Calculated properties

formula & space group & functional & atomic volume [Å^3/atom] & lab value \\
\hline
CaCu5-type lanthanum pentanickel & - & PET-OMat-S (machine-learned potential) & 14.2 & volume 14.46 Å³/atom (diffraction) \\
orthorhombic Ba$_2$Pd$_3$SiZn$_4$ & C222, #21 & PET-OMat-S (machine-learned potential) & 21.6 & - \\
tetragonal PdPt$_2$Ta$_3$ & P4/mmm, #123 & DFT-r2SCAN & 16.1 & - \\
PbAg2GeO4 & I222 & DFT-PBEsol & 14.5 & - \\